Simulation summary

Within r2SCAN+rVV10, In2SnS4 (Pnma) is found to have a formation energy from the elements of -0.69 eV/atom.
In experiments on Pb2MoO5 (C2/m), the formation enthalpy is -1274 kJ/mol (298.15 K, solution calorimetry). lanarkite-type lead oxymolybdate was studied in r²SCAN, where its formation energy from the elements equals -1.80 eV/atom.
Sm2Pr3Ge3 (P63/mcm) was studied in r²SCAN, where its formation energy from the elements equals -0.83 eV/atom.
Within r2SCAN+rVV10, Zn2Ca5Sr2As2Se6 (P-3m1) is found to have a formation energy from the elements of -1.89 eV/atom.
Sn4CdTe5 (Immm) was studied in r2SCAN+rVV10, where its formation energy from the elements equals -0.30 eV/atom.
Within r²SCAN, ReVLa2Sb2O12 (P21/m) is found to have a formation energy from the elements of -2.42 eV/atom.
AgGaCl4 (P-42c) was studied in HSE, where its formation energy from the elements equals -1.09 eV/atom.
Pd2Co4CuTe12 (P-31m) was studied in r2SCAN+rVV10, where its formation energy from the elements equals -0.22 eV/atom.
Within HSE, La2Te3O12 (P21/c) is found to have a formation energy from the elements of -1.68 eV/atom.
Pt4Mn (Cmmm) was studied in r²SCAN, where its formation energy from the elements equals -0.42 eV/atom.
Within r²SCAN, InRh2Sb (Fm-3m) is found to have a formation energy from the elements of -0.27 eV/atom.
BiAl2Pd3Ir (P4/nmm) was studied in GGA-PBEsol, where its formation energy from the elements equals -0.68 eV/atom.
Within r²SCAN, Sc2MnSe2S2 (Cm) is found to have a formation energy from the elements of -1.76 eV/atom.
ordered ZrGe0.75Si0.25 (Pmm2) was studied in r²SCAN, where its formation energy from the elements equals -0.89 eV/atom.
Within r²SCAN, Al8InNa7K8Rb8F48 (Fm-3m) is found to have a formation energy from the elements of -3.42 eV/atom.
Fe4Ti3Si (Im-3m) was studied in r²SCAN, where its formation energy from the elements equals -0.33 eV/atom.